hybrid DFT (HSE06) gives MgSn3O4 [Amm2, No. 38] an effective mass of electrons of 0.31 mₑ.
vdW-DF2 predicts that HfAu3S4 [P-43m, No. 215] has an electronic density of states near the Fermi level (within about 0.2 eV) of 0.978 states/eV per atom, an isotropic shear modulus μ (Hill approximation) of 7.52 GPa, an isotropic Young's modulus in the Voigt–Reuss–Hill (VRH) scheme of 20.43 GPa, an elastic stiffness coefficient c11 of 43.68 GPa, an elastic stiffness coefficient c12 of 14.20 GPa and an elastic stiffness coefficient c44 of 4.62 GPa.
DFT-PBEsol gives Sr2In2O5 [C2/m, No. 12] a mean atomic volume of 15 Å^3/atom. As measured, Sr2In2O5 (Ima2) has a volume of 15.46 Å³/atom (diffraction).
SevenNet-l3i5 (machine-learned potential) predicts that Ba4Zn4SiGePb2 [Imm2, No. 44] has a bulk modulus B_0 of 33 GPa.